DFT results

Q: What does HSE03 give for a (110)-oriented slab of Ga1 O1 (≈9 Å thick, Ga → Al substitution at the outermost Ga sites) (remark: doubtful: a missing or small moment may come from starting with too little spin, or none)?
A: The calculated band gap is 0.00 eV.

Task: estimate the GGA-PBEsol result for the (10-10) surface of YPtSn (P-62m) (12.9 Å film).
Answer: calculated band gap 0.00 eV

Q: What does HSE06+D3(BJ) give for a sheet of ErSeI (Pmmn) (1 layer) (remark: not the ground state)?
A: The calculated band gap is 3.02 eV.

Task: estimate the GGA-PBEsol result for rhombohedral Ca1 Hg1 O2 (#166).
Answer: calculated band gap 2.40 eV

Task: estimate the HSE result for monoclinic Mg1 Se4 V2 (#12).
Answer: calculated band gap 0.00 eV

Q: What does GGA-PBEsol give for the (001) surface of tetragonal O6 Ta1 Ti2 (#136) (slab thickness = 4.5 Å)?
A: The calculated band gap is 0.42 eV.

Task: estimate the GGA-PBEsol result for the (112̄0) surface of hexagonal Be1 Na1 P1 (#187) (slab thickness = 9.1 Å).
Answer: calculated band gap 0.49 eV

Task: estimate the HISS+SOC result for an ultrathin sheet of monoclinic Hf2 S3 Te1 (#6) (1-layer-thick film).
Answer: calculated band gap 0.73 eV

Q: What does HSE give for the (100) surface of MgCd2O3 (Cmc21) (5.3 Å film)?
A: The calculated band gap is 2.57 eV.

Q: What does HSEsol give for the (100) surface of tetragonal As1 Ba2 (#139) (slab thickness = 12.3 Å)?
A: The calculated band gap is 0.00 eV.

Task: estimate the GGA-PBEsol result for the (110) surface of tetragonal Al3 Ga2 N5 (#139) (slab thickness = 8.2 Å).
Answer: calculated band gap 1.61 eV
As measured, Al3 Ga2 N5 (alloy, P63mc) has a band gap of 5.0 eV (film, 10 K, band-edge photoluminescence peak).

Q: What does B3LYP give for Lu2InF7 (Cmmm)?
A: The calculated band gap is 5.60 eV.

Task: estimate the SCAN+rVV10 result for the (010) surface of monoclinic Be1 Hg5 Te6 (#8) (slab thickness = 6.7 Å).
Answer: calculated band gap 1.08 eV

Q: What does HSE give for AgSnBi (R-3m)?
A: The calculated band gap is 0.00 eV.

Task: estimate the HSE result for trigonal Co1 Ni3 Pt2 (#156).
Answer: calculated band gap 0.00 eV

Task: estimate the HSE result for the (100) surface of ZrCu2Si2 (I4/mmm) (9.3 Å film).
Answer: calculated band gap 0.00 eV

Task: estimate the GGA-PBEsol result for the (112̄0) surface of rhombohedral La1 P2 Sc1 (#166) (slab thickness = 11.9 Å).
Answer: calculated band gap 0.00 eV

Q: What does HSE give for the (0001) surface of trigonal Ca2 Ru1 Zn6 (#164) (slab thickness = 5.8 Å)?
A: The calculated band gap is 0.00 eV.

Task: estimate the GGA-PBEsol result for a (001)-oriented slab of Mo (≈8 Å thick, Mo → Nb substitution at the outermost Mo sites).
Answer: calculated band gap 0.00 eV

Task: estimate the HISS result for the (101) surface of tetragonal Rh1 Sn2 (#140) (slab thickness = 8.5 Å).
Answer: calculated band gap 0.00 eV
Experiment gives bulk Rh1 Sn2 (C16, I4/mcm) a band gap of 0 eV (a metal, no gap).

Q: What does r²SCAN give for rhombohedral Cu1 Ge1 P1 Se1 (#160)?
A: The calculated band gap is 0.00 eV.

Q: What does HSE give for the (010) surface of BaNiF4 (Cmc21) (7.2 Å film)?
A: The calculated band gap is 5.35 eV.

Q: What does HSE give for the (001) surface of orthorhombic Ge3 Zr1 (#63) (slab thickness = 5.7 Å)?
A: The calculated band gap is 0.00 eV.

Task: estimate the HISS result for the (101̄0) surface of ζ′-Au₅Sn (slab thickness = 8.8 Å).
Answer: calculated band gap 0.00 eV
Experimentally, bulk Au5Sn (R32) has a band gap of 0 eV (a metal, no gap).

Q: What does LDA give for monoclinic As1 Fe4 Nb2 P3 Zr2 (#6)?
A: The calculated band gap is 0.00 eV.

Q: What does SOGGA give for the (010) surface of orthorhombic Al2 Au2 Zn1 (#59) (slab thickness = 10.8 Å)?
A: The calculated band gap is 0.00 eV.

Q: What does HISS give for the (100) surface of ScPd7Ga2 (I4/mmm) (6.0 Å film)?
A: The calculated band gap is 0.00 eV.

Q: What does HSE give for the (101̄0) surface of hexagonal Au1 Ba1 Mg1 (#189) (slab thickness = 21.0 Å)?
A: The calculated band gap is 0.00 eV.

Task: estimate the GGA-PBEsol result for triclinic Ag6 Al2 Ga4 S3 Se9 (#1).
Answer: calculated band gap 0.72 eV

Task: estimate the HISS+SOC result for RhSbO4 (I41md).
Answer: calculated band gap 3.06 eV

Task: estimate the r²SCAN result for a (100)-oriented slab of Ca1 Cl4 Cs1 Rb1 (≈8 Å thick, Ca → Ba substitution at the outermost Ca sites).
Answer: calculated band gap 5.23 eV

Task: estimate the N12-SX result for padmaite (PdBiSe).
Answer: calculated band gap 0.00 eV
In the lab, PdBiSe (P213) shows a band gap of 0 eV (a metal, no gap).